According to GGA-PBEsol, TaIrGe [P-43m] has a mean atomic volume of 18.5 Å³ per atom.
At the GGA-PBEsol level, ilmenite-type nickel(II) titanate (+1% uniaxial deformation along [0001]) shows a mean atomic volume of 9.8 Å³ per atom. Experiment gives unstrained NiTiO3 (R-3) a volume of 10.08 Å³/atom (diffraction).
According to r2SCAN+rVV10, Os<sub>4</sub>Pt<sub>5</sub> [I4/mmm] has a mean atomic volume of 14.6 Å³ per atom.
At the HSE level, YPd<sub>4</sub>Cu<sub>2</sub>Si [R-3m] (-0.75% (0001) biaxial strain) shows a mean atomic volume of 15.2 Å³ per atom.
At the HSE level, titanium monoboride (TiB) [Pnma] (-1.2% (010) biaxial strain) shows a mean atomic volume of 10.2 Å³ per atom. As measured, unstrained TiB (Pnma) has a volume of 10.67 Å³/atom (diffraction).
According to GGA-PBEsol, Ba<sub>2</sub>CuNi<sub>3</sub>P<sub>8</sub> [P-4m2] (-3.6% uniaxial deformation along [110]) has a mean atomic volume of 17.3 Å³ per atom.
At the r²SCAN level, Zr<sub>8</sub>SiC<sub>3</sub> [R-3m] shows a mean atomic volume of 19.0 Å³ per atom.
At the HSE level, LaAu<sub>6</sub>Si<sub>2</sub> [P4/mmm] (+0.8% (001) biaxial strain) shows a mean atomic volume of 18.7 Å³ per atom.
According to r2SCAN+rVV10, Zr<sub>2</sub>GaB [R-3m] has a mean atomic volume of 17.6 Å³ per atom.
According to PET-OMat-S (machine-learned potential), InGaSTe [Ima2] (under 1.5 GPa) has a mean atomic volume of 26.7 Å³ per atom.
At the GGA-PBEsol level, InSnO<sub>3</sub> [P-31m] (-2.4% (0001) biaxial strain) shows a mean atomic volume of 16.6 Å³ per atom.
At the PET-OMat-S+D3(BJ) (machine-learned potential) level, Mo<sub>3</sub>S<sub>2</sub>Se<sub>4</sub> [Cm] (+0.75% (001) biaxial strain) shows a mean atomic volume of 19.1 Å³ per atom.